Simulation summary

crystal	space group	system	method	remark	result	experiment
SnMo3S8	P-6m2, #187	neutral antisite tin on the sulfur sublattice (site 3 of 4), cell size N_atoms = 36	PBE+D3(BJ)	-	average nearest-neighbor outward relaxation at the defect site 0.122 Å; maximum atomic displacement in the host lattice 0.136 Å	-
SnSSe	Cm, #8	phosphorus substituting for selenium (site 4 of 4), 1 out of 8	PET-OMat-S (machine-learned potential)	doubtful: it includes the strain energy of another functional's geometry	energy of substitution 1.80 eV	-
MgHgCd2Te4	I-4, #82	-	LDA	-	formation energy per atom -0.37 eV atom⁻¹	-
ScAlN2	R-3m	Si substituting for Al, 1 in 7	PW91	doubtful: it includes the strain energy of another functional's geometry	energy of substitution 1.99 eV	-
zinc-blende mercury telluride	-	-	PET-OMAD-S (machine-learned potential)	-	Hill shear modulus 8.70 GPa; Young's modulus (Voigt–Reuss–Hill average) 24.23 GPa; elastic tensor component C11 42.45 GPa; elastic tensor component C12 34.89 GPa; elastic tensor component C44 15.05 GPa; Poisson's ratio (Voigt–Reuss–Hill average) 0.392	shear modulus = 14.7 GPa, Young's modulus = 39.4 GPa (290 K, Hill average from single-crystal stiffnesses), C11 = 54.8 GPa (zincblende, 290 K), C12 = 38.1 GPa (zincblende, 290 K), C44 = 22.6 GPa, Poisson's ratio = 0.35 (290 K, Hill average from single-crystal stiffnesses)
TaNbO5	Pm, #6	nitrogen substituting for oxygen (next to 2 Ta), 1 out of 20	SevenNet-0+D3(BJ) (machine-learned potential)	-	energy of substitution 4.89 eV	-
L12 Fe3Pd	Pm-3m, #221	-	PBE	-	total magnetic moment per atom 2.14 μB per atom	-
Ni2AuSn	Cmcm, #63	-	PET-OMat-S (machine-learned potential)	-	Hill shear modulus 32.93 GPa; Young's modulus (Voigt–Reuss–Hill average) 91.78 GPa; Poisson's ratio (Voigt–Reuss–Hill average) 0.394; longitudinal sound speed in the polycrystalline material 3.938 km/s; S-wave velocity of the polycrystalline material 1.649 km/s; elastic-constant Debye temperature T_D 225.9 K	-
Fe2Ni	I4/mmm, #139	chromium substituting for iron, doped at 1 in 18, biaxially strained by -2% in the (001) plane	PET-OMat-S (machine-learned potential)	-	energy of substitution 0.18 eV	-
(11-20)-oriented GaBNP surface	R3m, #160	8.0 Å thick	HSE06@PBE	-	CBM depth below vacuum 3.99 eV	-
β-GaSe	P63/mmc	sheet, 1 layer	r2SCAN+D3(BJ)	-	cleavage energy 0.25 J m⁻²	-
(100)-oriented WMo3 surface	C2/m, #12	8.9 Å thick	r2SCAN	-	theoretical band gap E_g 0.00 eV	-
(001)-oriented lithium aluminate surface	P4_12_12, #92	7.8 Å thick	HSE06	-	valence band maximum below the vacuum level 7.48 eV	-
Mg2TeSe	R-3m, #166	-	PBEsol	-	volume per atom 22.9 Å^3/atom	-
SnSiO4	Cmmm, #65	-	PBE	-	volume per atom 10.2 Å^3/atom	-
(11-20)-oriented Pb5SeTe4 surface	R-3m, #166	4.5 Å thick	PBE	-	CBM depth below vacuum 3.36 eV	-
Cu2InAlO4	C2/m, #12	-	LDA	-	incompressibility 173 GPa	-
Fe4Si3Ge	R3	neutral Fe-on-Si antisite, 32-atom cell, from the pure elements	r2SCAN+rVV10	doubtful: it includes the strain energy of another functional's geometry	E_form 0.41 eV	-
CdPSe3	R-3, #148	sheet, 2-layer slab	rev-vdW-DF2	-	average electron effective mass 0.14 mₑ	-
TiTaRuCo	P4mm, #99	-	PBE	without LO-TO splitting	ω_max(Γ) 289 cm⁻¹	-
(11-20)-oriented CdMnSeTe surface	R3m, #160	4.4 Å thick	PBE	not the ground state	valence band maximum below the vacuum level 4.66 eV	-
Sc4InGa	P-6m2	-	PBE	-	elastic tensor component C33 128.8 GPa; elastic tensor component C44 44.94 GPa	-
LiNbS3	R3c	(11-20) surface, 12.6 Å film	PBE	-	theoretical lowest direct band-gap energy E_dir 0.946 eV	-
Ga3P2Sb	P3m1, #156	-	PBEsol	-	a 4.001 Å; lattice parameter c 9.845 Å; density ρ 4.781 g/cm3; mean NN distance 2.396 Å; min. internuclear distance 2.341 Å	-
NiIr3	Pm-3m, #221	-	MACE-MPA-0 (machine-learned potential)	-	formation energy per atom 0.07 eV atom⁻¹	-
manganese aluminum	P4/mmm, #123	-	LDA	-	average DOS within approximately ±0.2 eV of the Fermi level 0.552 states/eV per atom; mean carrier speed at the Fermi energy 4.530 10⁵ m/s; spin polarization P close to the Fermi level -43.08 %; max. atomic spin moment m_s 2.494 μB	MnAl (τ, P4/mmm): ordered moment = 1.94 μB (for Mn)
(11-20)-oriented Na2TaNbO6 surface	R-3, #148	8.2 Å thick	MACE-MPA-0 (machine-learned potential)	-	E_surf 1.02 J m⁻²	-
CaMgF4	P4/mmm, #123	-	revPBE	-	volume per atom 12.7 Å^3/atom	-
ZrTi3O8	Pm, #6	hafnium substituting for titanium (site 1 of 3), 1 out of 6	PBEsol	-	a 6.102 Å; length of lattice vector b 3.824 Å; lattice parameter c 9.249 Å; mean dopant-site bond length (CN = 5) 2.003 Å; relative change in volume per atom 2.603 %	-
(10-10)-oriented Sn2PbS3 surface	P-3m1, #164	14.5 Å thick	PBE	-	valence band maximum below the vacuum level 4.80 eV	-
CdZnO2	Cm	-	PBEsol	-	a 12.47 Å; length of lattice vector b 3.384 Å; lattice parameter c 8.175 Å; ∠(a, c) of the conventional cell 104.5 degrees	-
Mg6CdZnO8	P2/m, #10	-	HSE06+D3(BJ)	-	theoretical maximum gap around the Fermi energy 4.426 eV; theoretical E_LUMO − E_HOMO 4.426 eV	-